First-principles data

Sr2TiRuO6 in P4/mmm
functional: DFT-PBE
density of states within about 0.2 eV of the Fermi energy: 0.334 states/eV per atom

α-aluminium fluoride, sheared by +1.5% between the [1$\bar{1}$00] and [11$\bar{2}$0] axes
functional: HSE06@PBE
computed energy band gap: 10.24 eV
experiment: unstrained AlF3 (R-3c): band gap = 11.0 eV (approximate value)

In4GeO8 in C2/m
functional: DFT-PBE
average volume per atom: 14.1 Å³/atom

FeB (iron monoboride) in #62
functional: DFT-r2SCAN
total magnetic moment per atom: 0.89 μB/atom
experiment: saturation moment per atom = 0.56 μB (extrapolated to 0 K)

Ga$_6$InAlSb$_6$As$_2$ in #44, uniaxial [010] strain of -2.4%
functional: DFT-r2SCAN
length of lattice vector a: 8.620 Å
lattice parameter b: 8.403 Å
unit cell dimension c: 12.31 Å
crystal density: 5.367 g/cc
mean nearest-neighbour (NN) spacing: 2.582 Å
shortest bond length from Sb to its first coordination sphere: 2.617 Å

AgCu5Sn2 in Pm, -0.75% uniaxial strain along [100]
functional: DFT (LDA)
maximum first-shell Ag–neighbour separation r$_{max}$: 2.896 Å
mean transverse normal strain: 0.295 %

MgGeN2 in P3m1, +4.5% shear strain between [1-100] and [0001]
functional: PET-MAD-S 1.6+D3(BJ) (machine-learned potential)
minimum optical phonon frequency ω$_{min}$ at the Γ point (imaginary modes negative): 166.0 cm-1

cubic BaZrO3 in Pm-3m
functional: DFT-PBE
average volume per atom: 15.1 Å³/atom
experiment: volume = 14.73 Å³/atom (diffraction)

MoO3, sheet
functional: LAK
electron affinity (EA): 6.30 eV

Ni$_3$Pt in #221, at the lattice parameters of MnNi$_3$
functional: DFT-PBEsol
total magnetic moment per atom: 0.49 μB/atom
experiment: unstrained Ni3Pt (Cu3Au type (L1_2), ordered, Pm-3m): saturation moment per atom = 0.38 μB (annealed, ordered; extrapolated to 0 K)

Cd$_2$SeTe, nanosheet
functional: DFT (LDA)
remark: doubtful
workfunction: 5.24 eV

PtSe$_2$ (platinum diselenide), nanosheet, ε$_{biax}$ = +1.5% in plane
functional: DFT-r2SCAN
ΔE vs. the undeformed cell: 5.066 meV per atom
mean in-plane 2D stress (positive = tensile): 1.481 N/m